First-principles data

tetragonal MgMnVF6 in P4_2nm, tetragonal by HSE06 => sizes of the largest moments within atomic spheres (Mn) 4.26 μB, sizes of the largest moments within atomic spheres (V) 2.28 μB
K3PmSm2O6 in C2/m by r²SCAN => mean electron mass 0.69 electron masses
monoclinic HfTaO3N in P2_1, monoclinic by HSE06 => computed band gap 4.19 eV [experimental value: Ta0.5Hf0.5N0.5O1.5 (alloy, P21/c): band gap = 2.27 eV (diffuse reflectance)]
tetragonal SrIr4In6 in I-42m, tetragonal by r²SCAN => mean interband ε2 from 800 to 2500 nm 33